First-principles data

With HSE, we obtain for PbBeSTe in I$\bar{4}$m2 an average volume per atom of 24.9 Å³/atom.
With PET-OMAD-S+D3(BJ) (machine-learned potential), we obtain for C$_{8}$H$_{6}$I$_{4}$ in P$\bar{1}$ (under 3 GPa pressure) a lowest q = 0 optical phonon frequency ν$_{opt}$ (minus sign if imaginary) of 43.31 cm-1.
Experiment gives LiO2Cl (P42/ncm) a volume of 14.35 Å³/atom (293 K, diffraction). With BEEF-vdW, we obtain for LiO$_{2}$Cl in P4$_{2}$/ncm (remark: doubtful: it relaxed to a cell whose proportions differ from the given one's by over 8%) an average volume per atom of 15.7 Å³/atom.
Calculations on Cd$_{2}$ZnS$_{2}$Se in P3m1 (under 4.5 GPa pressure) with r²SCAN yield a m$_{e}$* of 0.15 m₀.
With PET-OMat-S (machine-learned potential), we obtain for Hf$_{3}$Ti$_{3}$GeSi$_{2}$ in P$\bar{6}$2m an arithmetic mean of the Voigt and Reuss shear moduli of 71.35 GPa, a VRH Young's modulus of 182.2 GPa, a single-crystal elastic constant C11 of 225.5 GPa, a single-crystal elastic constant C12 of 80.91 GPa, a single-crystal elastic constant C13 of 107.1 GPa and a single-crystal elastic constant C33 of 182.8 GPa.
With TM, we obtain for Y$_{9}$Al$_{3}$SO$_{2}$ in P$\bar{3}$m1 (+1.5% strain applied along the [0001] axis) a density of electronic states g(E) within roughly 0.4 eV on either side of the Fermi level of 0.650 states/eV per atom.
With rMGGAC, we obtain for magnesium cadmium zinc sulfide (MgCd$_{3}$Zn$_{2}$S$_{6}$) in P3m1 a calculated smallest direct gap of 2.482 eV.
With r2SCAN-L, we obtain for RuPtAgAl in F-43m a density of electronic states g(E) within roughly 0.2 eV on either side of the Fermi level of 0.970 states/eV per atom, a mean Fermi speed of 2.741 10⁵ m/s, a spin polarization around the Fermi energy of -39.81 % and a maximum site-projected spin moment of 0.672 μB.
Calculations on Sr$_{4}$Pd$_{2}$Au intermetallic in R$\bar{3}$m with r²SCAN yield an average volume per atom of 30.3 Å³/atom.
With PBEsol+DMFT, we obtain for Ru$_{3}$Ag$_{2}$NiAl$_{2}$ intermetallic in P4/mmm a largest paramagnetic-state d-shell local moment at long times of 0.692 μB, a largest instantaneous d-shell moment m$_{inst}$ of 1.711 μB and a quasi-particle mass in units of the bare band mass of 1.439.
In experiments on unstrained Ga2Se2Te (I41md), the volume is 28.26 Å³/atom (diffraction). With MS-PBEl, we obtain for Ga$_{2}$Se$_{2}$Te in I4$_{1}$md (-1% (100) biaxial strain) an average volume per atom of 29.7 Å³/atom.
With r²SCAN, we obtain for Cs2AgAuS2 in P-6m2 (remark: without LO-TO splitting) a highest optical phonon frequency at Γ of 201 cm-1.
With r2SCAN+D3(BJ), we obtain for hafnium titanium selenide (HfTiSe$_{4}$) in P$\bar{1}$ (remark: doubtful: the gap is so narrow that the bands may be crossed or inverted) a calculated VBM–CBM gap of 0.07 eV.
Calculations on CaPdPO$_{6}$ in P312 (cell parameters taken from BaPdPO$_{6}$) with GGA-PBEsol yield a single-crystal elastic constant C44 of 5.39 GPa and a Hill-averaged Poisson ratio of 0.293.
Calculations on lithium nitride (LiN$_{3}$) in R$\bar{3}$m with GGA-PBEsol yield a m$_{e}$* of 1.62 m₀.
With EAM (force field), we obtain for WMo$_{6}$ intermetallic in C2/m a bulk modulus of 277 GPa.